Experiment gives SrTe (Fm-3m) at ambient pressure a smallest direct gap of 3.6 eV (optical spectroscopy). HSE06@PBE predicts that rock-salt SrTe (space group Fm-3m) (at 1 GPa) has a theoretical Eg (direct) of 3.179 eV.
PET-OMAD-S (machine-learned potential) predicts that half-Heusler magnesium silver antimonide (under an applied pressure of 6 GPa) (remark: without LO-TO splitting) has a top zone-centre optical mode of 213 1/cm.